DFT results

As measured, ScPO4 (I41/amd) has an optical gap of 7.5 eV (powder, exciton peak in VUV luminescence excitation spectrum). With DFT-r2SCAN, we obtain for zircon-type scandium phosphate (I41/amd) a theoretical band gap of 5.19 eV.
Calculations on NaCdVO4 (Cmcm) with DFT-HSE06 yield a theoretical band gap of 4.70 eV.
Calculations on As1 Ca2 Hg1 P1 (Cmc21) with DD-r²SCANH with spin-orbit coupling yield a theoretical band gap of 1.22 eV.
With DFT-HSE06, we obtain for As2 Ca1 Zn2 (P-3m1) a theoretical band gap of 1.30 eV.
With DD-r²SCANH with spin-orbit coupling, we obtain for SrHfN2 (P4/nmm) a theoretical band gap of 2.97 eV.
With DFT-r2SCAN, we obtain for Au2 Cd1 Cs1 Rb1 (Imm2) a theoretical band gap of 0.00 eV.
With DFT-r2SCAN, we obtain for Au1 Ta1 Ti2 (P4/mmm) a theoretical band gap of 0.00 eV.
With DFT-HSE06, we obtain for Ho1 Nb21 O54 (P2) (remark: 4f levels left out) a theoretical band gap of 3.34 eV.
Calculations on Na2 O3 Sn2 (I213) with DFT-r2SCAN yield a theoretical band gap of 0.44 eV.
With DFT-HSE06, we obtain for Os1 Te1 Zr1 (F-43m) a theoretical band gap of 0.81 eV.
Calculations on Bi2ZnPdO6 (P21/c) with DFT-HSE06 yield a theoretical band gap of 1.76 eV.
Calculations on Cu2 Ga2 S1 Te3 (C2) with DFT-HSE06 yield a theoretical band gap of 1.48 eV.